monoclinic Ca₄Cu (Cc) by r²SCAN -> unit-cell parameter a 9.644 Å, b lattice parameter 9.669 Å, cell length c 7.377 Å
B2 RuAl (Pm-3m) by r²SCAN -> unit-cell parameter a 2.983 Å; vs experimental value: a = 2.992 Å (quoted from Fleischer et al.)
tetragonal NiSe₂ (I4₁/amd), tin on the nickel site (SnNi), site fraction 1/8 by GGA-PBEsol -> unit-cell parameter a 7.035 Å, cell length c 9.780 Å, average distance from the dopant site to its 6 nearest neighbors 2.679 Å, volume change per atom 5.358 %
tetragonal ordered AlP₀.₄Sb₀.₆ (I-4m2) by r²SCAN -> unit-cell parameter a 4.166 Å, cell length c 29.47 Å, crystal density 3.649 g/cc, average nearest-neighbor distance ⟨d_NN⟩ 2.518 Å, shortest interatomic distance d_min 2.445 Å
monoclinic ordered Cd₀.₆Hg₀.₄Se (Cm) by HSE06 -> unit-cell parameter a 7.537 Å, b lattice parameter 21.78 Å, cell length c 4.359 Å
trigonal Sr₃ScTi₂O₉ (P-3m1), zirconium on the strontium site (ZrSr) (site 2 of 2), site fraction 1/6 by GGA-PBEsol -> unit-cell parameter a 5.581 Å, cell length c 6.900 Å, volume change per atom 0.355 %
tetragonal TiAu₂ (I4/mmm), scandium on the titanium site (ScTi), site fraction 1/9 by r²SCAN -> unit-cell parameter a 3.446 Å, cell length c 8.596 Å, average distance from the dopant site to its 10 nearest neighbors 2.842 Å, volume change per atom 0.848 %
orthorhombic Ca₅Cu₂Cd (Fmmm), lithium on the cadmium site (LiCd), site fraction 1/4 by GGA-PBEsol -> unit-cell parameter a 11.03 Å, b lattice parameter 11.05 Å, cell length c 14.57 Å, average distance from the dopant site to its 10 nearest neighbors 3.421 Å, volume change per atom 0.769 %
monoclinic La₂Pt₃Zn₂ (P2₁/m), gold on the zinc site (AuZn), site fraction 1/8 by r²SCAN -> unit-cell parameter a 4.147 Å, b lattice parameter 7.476 Å, cell length c 9.776 Å, average distance from the dopant site to its 10 nearest neighbors 2.983 Å, volume change per atom 0.761 %
BaCaPt (P4/nmm) by r²SCAN -> unit-cell parameter a 4.812 Å, cell length c 8.116 Å, crystal density 6.584 g/cc, average nearest-neighbor distance ⟨d_NN⟩ 3.119 Å, shortest interatomic distance d_min 2.995 Å
antifluorite Mg2Ge (Fm-3m) by r²SCAN -> unit-cell parameter a 6.355 Å, crystal density 3.138 g/cc, average nearest-neighbor distance ⟨d_NN⟩ 2.752 Å, mean nearest-neighbour (NN) distance of germanium for a coordination number of 8 2.752 Å; vs experimental value: a = 6.378 Å (300 K), density 3.09 g/cm³ (298 K)
trigonal Nb₃V₂C₂N₃ (P3m1), zirconium on the niobium site (Zr_Nb) (site 1 of 3), site fraction 1/12 by r²SCAN -> unit-cell parameter a 2.926 Å, cell length c 13.89 Å, average distance from the dopant site to its 6 nearest neighbors 2.275 Å, volume change per atom 0.767 %
rhombohedral SrPtAl₂ (R-3m) by r²SCAN -> unit-cell parameter a 4.324 Å, cell length c 17.07 Å, crystal density 6.069 g/cc, average nearest-neighbor distance ⟨d_NN⟩ 2.746 Å, shortest interatomic distance d_min 2.546 Å
WCrFe (Imma), Nb substituting for W, 1 in 12 by r²SCAN -> unit-cell parameter a 4.630 Å, b lattice parameter 4.856 Å, cell length c 6.599 Å, average distance from the dopant site to its 16 nearest neighbors 2.814 Å, volume change per atom 0.524 %
tetragonal HfZrCN (I-4m2), boron on the carbon site (BC), site fraction 1/8 by r²SCAN -> unit-cell parameter a 4.629 Å, cell length c 9.242 Å, average distance from the dopant site to its 6 nearest neighbors 2.327 Å, volume change per atom 0.673 %
MgLaCdIn (F-43m) by r²SCAN -> unit-cell parameter a 7.477 Å, crystal density 6.205 g/cc, average nearest-neighbor distance ⟨d_NN⟩ 3.238 Å, mean nearest-neighbour (NN) distance of cadmium for a coordination number of 8 3.238 Å
monoclinic ordered Sn₀.₂Ge₀.₆Si₀.₂ (Cm), aluminum on the germanium site (AlGe) (site 4 of 6), site fraction 1/18 by r²SCAN -> unit-cell parameter a 13.63 Å, b lattice parameter 4.091 Å, cell length c 10.06 Å, average distance from the dopant site to its 4 nearest neighbors 2.481 Å, volume change per atom 0.197 %
A15 Cr₃Si, arsenic on the chromium site (AsCr), site fraction 1/24 by r²SCAN -> unit-cell parameter a 4.500 Å, average distance from the dopant site to its 14 nearest neighbors 2.652 Å, volume change per atom 1.325 %
tetragonal Y₂CrPt₃Si₄ (P-4m2) by r²SCAN -> unit-cell parameter a 4.079 Å, cell length c 10.25 Å
LaRh2CoGa4 (R-3m) by r²SCAN -> unit-cell parameter a 4.175 Å, cell length c 26.73 Å
PNO (P32), C substituting for N, 16.7% C by HSE06 -> unit-cell parameter a 4.797 Å, cell length c 5.257 Å, average distance from the dopant site to its 2 nearest neighbors 1.674 Å, volume change per atom 1.977 %
trigonal Sr₃Mg₂Cu₂As₄ (P-3m1), indium on the magnesium site (InMg), site fraction 1/8 by r²SCAN -> unit-cell parameter a 4.317 Å, cell length c 16.04 Å, average distance from the dopant site to its 4 nearest neighbors 2.691 Å, volume change per atom 0.381 %
triclinic Ge₅Si (P-1), gallium on the germanium site (GaGe) (site 5 of 5), site fraction 1/20 by r²SCAN -> unit-cell parameter a 3.966 Å, b lattice parameter 6.899 Å, cell length c 10.56 Å, average distance from the dopant site to its 4 nearest neighbors 2.426 Å, volume change per atom 0.067 %
HfTaMn2 (P4/mmm), Zr substituting for Hf, 1 in 8 by r²SCAN -> unit-cell parameter a 3.091 Å, cell length c 6.215 Å, average distance from the dopant site to its 8 nearest neighbors 2.730 Å, volume change per atom 0.197 %